[DFT-LDA] ordered MgSn₀.₅Si₀.₅As₂ in I4̄, no. 82, biaxial ε_∥ = -2%, (100) plane: volume per atom = 24.2 A^3/atom
[r2SCAN meta-GGA] Al₂Ni₄Ir₂C in P4/mmm, no. 123, using the Ir₂Ni₄In₂C cell parameters: density of electronic states g(E) within roughly 0.2 eV on either side of the Fermi level = 0.357 states/eV per atom
[optB88-vdW] PtTaS₄ in P2/m, no. 10, under an applied pressure of 0.5 GPa: calculated bandgap = 0.00 eV
[DFT (PBEsol)] Zr₂SnSrO₆ in R3, no. 146, under an applied pressure of 4 GPa: direction-averaged hole mass m_h (harmonic mean) = 2.559 mₑ
[rVV10] C3H6N6O5 in P21/c: volume per atom = 9.6 A^3/atom; vs experiment: volume 9.64 Å³/atom (173 K, diffraction)
[PET-OMat-S (machine-learned potential)] Bi₄Au₃La₃ in I4̄3d, no. 220, under an applied pressure of 0.5 GPa: volume per atom = 28.2 A^3/atom
[DFT (PBEsol)] Cu₂Ni₂Co₃ in R3m, no. 160: density of electronic states g(E) within roughly 0.2 eV on either side of the Fermi level = 0.910 states/eV per atom, spin polarization near E_F = -63.74 %, highest spin magnetic moment among all atomic sites = 1.611 μ_B
[DFT (PBEsol)] Ru₂MnMg in R3̄m, no. 166: calculated density = 8.761 g/cm3, mean nearest-neighbour distance = 2.579 Å, lattice parameter a = 4.230 Å, cell length c = 10.33 Å, avg. NN distance at the Ru site (8 neighbors) = 2.587 Å